Calculated properties

Compound & Space group & Case & measured & Functional & Remark & Result \\
\hline
WSi2 & P6422 & on the lattice of TaSi2 & unstrained WSi2 (I4/mmm): bulk modulus 222 GPa & PBE & - & bulk modulus 152 GPa \\
cubic Y$_2$O$_3$ & Ia$\bar{3}$, cubic & - & band gap 5.6 eV (cubic) & PBE & - & calculated band gap 4.19 eV \\
Sc$_3$InYN$_5$ & R3m, rhombohedral & - & - & PBEsol & - & calculated smallest direct gap 1.293 eV \\
InSbNAs & P3m1 & on the lattice of InGaNAs & - & LDA & doubtful & mean Fermi velocity 6.253 10⁵ m/s \\
TiTaNb$_2$Co$_4$ & Amm2, orthorhombic & - & - & PBEsol & - & density of states within about 0.2 eV of the Fermi level 0.924 states/eV per atom \\
InAlN$_2$ & P3m1, trigonal & - & - & PET-OMAD-S (machine-learned potential) & - & volume 12.9 Å³/atom \\
Ir3PdGeSi3 & Pm & - & - & PBE & - & density of states within about 0.2 eV of the Fermi level 0.229 states/eV per atom \\
V$_3$Mn$_{20}$C$_6$ & Fm$\bar{3}$m, cubic & - & - & PBE & - & volume 9.7 Å³/atom \\
CuAu-ordered GaAlAs2 & P-4m2 & - & - & HSEsol & - & calculated smallest direct gap 1.621 eV \\
Ag2ReMoO6 & R-3 & - & - & PBE & - & volume 11.9 Å³/atom \\
Pd$_2$Si & P$\bar{6}$2m, hexagonal & (0001) in-plane biaxial strain of -3% & unstrained Pd2Si (P-62m): volume 13.94 Å³/atom (diffraction) & r2SCAN & - & volume 13.9 Å³/atom \\
Mn$_3$Sn & P6$_3$/mmc, hexagonal & (0001) in-plane biaxial strain of +1% & - & PBE & - & net moment 1.32 μB/atom \\
InGa$_2$Al$_3$N$_6$ & Cm, monoclinic & - & - & r2SCAN & - & shortest distance from N to its first shell of neighbours 1.849 Å; longest distance from N to its first shell of neighbours 2.156 Å \\
WVAs$_2$Cl$_2$ & P$\bar{6}$m2, hexagonal & at p = 6 GPa & - & LDA & - & calculated band gap 0.00 eV \\
In2Ga3AlAs6 & P1 & -1.2% biaxial strain in the (001) plane & - & r2SCAN & - & calculated band gap 0.75 eV \\
BaCdC$_2$O$_6$ & R$\bar{3}$m, rhombohedral & at the lattice parameters of BaMgC$_2$O$_6$ & - & HSE06@PBE & - & calculated smallest direct gap 5.357 eV \\